When the (112̄0) face of TiSiC₂ (P6₃mc) (8.0-Å-thick slab) is calculated with DFT (PBEsol), the E_vac − E_VBM is 4.37 eV.
We ran MACE-MPA-0 (machine-learned potential) on NbTaTl₆S₄Se₄ (Cmm2) (remark: doubtful: it relaxed to a cell whose proportions differ from the given one's by over 8%) and found that its formation enthalpy is -0.65 eV atom⁻¹.
When a neutral native Y interstitial in InScY₂N₄ (I4/mmm) (32-atom supercell, elemental reference states) is calculated with DFT (r2SCAN) (remark: doubtful: it includes the strain energy of another functional's geometry), the defect formation energy is 7.28 eV.
We ran DFT (PBEsol) on Cl at the C position in a sheet of YCI (with 25% chlorine) (remark: doubtful) and found that its work function φ is 4.57 eV.
When NbTi₃N₄ (Cmmm) is calculated with DFT (PBEsol), the compression modulus is 308 GPa.
When the (112̄0) face of Hg₂PBr (R3m) (4.3-Å-thick slab) is calculated with DFT (PBE), the CBM depth below vacuum is 3.87 eV.
When TiMnGa2 (Pmmm) is calculated with DFT (PBEsol), the lattice parameter a is 2.720 Å, the lattice parameter b is 3.778 Å, the c is 5.499 Å, the theoretical density is 7.119 g cm⁻³, the average nearest-neighbour interatomic distance is 2.646 Å and the shortest interatomic distance is 2.599 Å.
When AlIn₂PAs₂ (Cm) is calculated with MACE-MPA-0 (machine-learned potential), the formation enthalpy is -0.33 eV atom⁻¹.
When a free-standing 2D crystal of MoWTe₄ is calculated with DFT (r2SCAN), the work function φ is 4.58 eV.
We ran DFT (PBEsol) on Zn₄Te₃Se (P4̄3m) and found that its Voigt-Reuss-Hill Poisson ratio ν_VRH is 0.300, its longitudinal sound velocity vl (polycrystalline) is 3.899 km/s, its transverse elastic wave velocity in the polycrystal is 2.085 km/s and its ΘD (elastic) is 232.6 K.
We ran DFT (PBEsol) on a neutral native O interstitial in LuYSi₂O₇ (C2) (33-atom supercell, elemental reference states) and found that its defect formation energy is 1.42 eV.
We ran DFT (PBEsol) on W2CSi (P-6m2) and found that its elastic stiffness c13 is 206.8 GPa, its elastic stiffness c33 is 594.4 GPa, its elastic stiffness c44 is 238.6 GPa, its Voigt-Reuss-Hill Poisson ratio ν_VRH is 0.252, its longitudinal sound velocity vl (polycrystalline) is 6.281 km/s and its transverse elastic wave velocity in the polycrystal is 3.615 km/s.
We ran DFT (PBE) on In substituting for Si (site 2 of 2) in HfZrSi2O8 (I-4m2) (1 in 6) (remark: doubtful: the moment doesn't fit the electron count, so bands are partly filled on this k-mesh) and found that its total magnetic moment per cell is 0.592 Bohr magnetons and its max. atomic spin moment ms is 0.091 Bohr magnetons.
As measured, InSe (layered bulk crystal, polytype not specified, R3m) has a band gap of 1.35 eV (optical transmission). We ran HSE06@PBE on monoclinic indium monoselenide and found that its calculated energy gap is 1.09 eV.
In experiments on MgO (Fm-3m), the volume is 9.34 Å³/atom (diffraction). When MgO (F-43m) is calculated with PET-OMat-S (machine-learned potential), the atomic volume is 12.3 Å3/atom.
We ran GFN1-xTB (tight binding) on Si₈GeC₇ (Pm) and found that its D(E) averaged from about 0.4 eV below to about 0.4 eV above EF is 0.112 states/eV per atom.
When a free-standing 2D crystal of rhombohedral bismuth selenide (3-layer) is calculated with DFT (LDA), the E_vac − E_VBM is 5.82 eV.
We ran DFT (PBE) on the (110) face of orthorhombic distrontium germanide (Pnma) (6.6-Å-thick slab) and found that its surface energy is 0.56 J/m².
When a neutral Mn vacancy in MnSe (R-3m) (28-atom cell) is calculated with DFT (PBEsol) (remark: doubtful: the moment doesn't fit the electron count, so bands are partly filled on this k-mesh), the total magnetic moment per cell is 4.181 Bohr magnetons and the max. atomic spin moment ms is 4.061 Bohr magnetons.
We ran HSE06+D3(BJ) on In2GaAsSb2 (Imm2) (remark: doubtful: the step to a band edge, which was taken from another method's bands, may not hold here) and found that its calculated energy gap is 0.00 eV.
When Ni₃C (nickel carbide) (R3̄c) is calculated with DFT (r2SCAN), the D(E) averaged from about 0.4 eV below to about 0.4 eV above EF is 0.553 states/eV per atom.
We ran DFT (r2SCAN) on a free-standing 2D crystal of CuTe (copper monotelluride) and found that its D(E) averaged from about 0.4 eV below to about 0.4 eV above EF is 0.339 states/eV per atom.
When the (101̄0) face of Ta₂HfO₆ (P3̄m1) (12.6-Å-thick slab) is calculated with RPBE, the work function φ is 2.89 eV.
We ran DFT (r2SCAN) on a neutral Se-on-Fe antisite in marcasite-type FeSe2 (Pnnm) (24-atom cell, Fe-rich) and found that its defect formation energy is 5.07 eV.
When a neutral Pd antisite on the Cd site in CdPd₅As (P4/mmm) (supercell size: 28 atoms) is calculated with DFT (LDA), the D(E) averaged from about 0.4 eV below to about 0.4 eV above EF is 0.479 states/eV per atom.
We ran DFT (PBE) on the (11-20) surface of ferroelectric LiNbO3 (R3c) (5.2 Å film) and found that its average nearest-neighbour interatomic distance is 1.859 Å, its height difference between the highest and lowest nuclei in the film is 4.858 Å and its shortest interatomic distance is 1.791 Å.
When a slab cut parallel to the (100) plane of IrW (ca. 11 Å thick, outermost iridium exchanged for rhodium) is calculated with DFT (LDA), the D(E) averaged from about 0.2 eV below to about 0.2 eV above EF is 0.756 states/eV per atom.
When cubic sodium thioantimonate is calculated with r2SCAN+D3(BJ) (remark: doubtful: it includes the strain energy of another functional's geometry), the formation enthalpy is -1.02 eV atom⁻¹.
As measured, bulk CeS (cubic, Fm-3m) has a band gap of 0 eV (metallic, no gap). We ran DFT (r2SCAN) on the (110) face of rock salt cerium monosulfide (4.0-Å-thick slab) and found that its calculated energy gap is 0.00 eV.
When the (110) face of rock salt scandium nitride (9.5-Å-thick slab) is calculated with PET-OMAD-S (machine-learned potential), the surface energy is 2.84 J/m².
We ran DFT (r2SCAN) on the (001) face of marcasite iron ditelluride (Pnnm) (5.8-Å-thick slab) (remark: doubtful: it includes the strain energy of another functional's geometry) and found that its surface energy is 1.16 J/m².
We ran hybrid DFT (HSE06) on the (11-20) surface of ScAlN2 (P3m1) (8.3 Å film) and found that its calculated energy gap is 3.13 eV.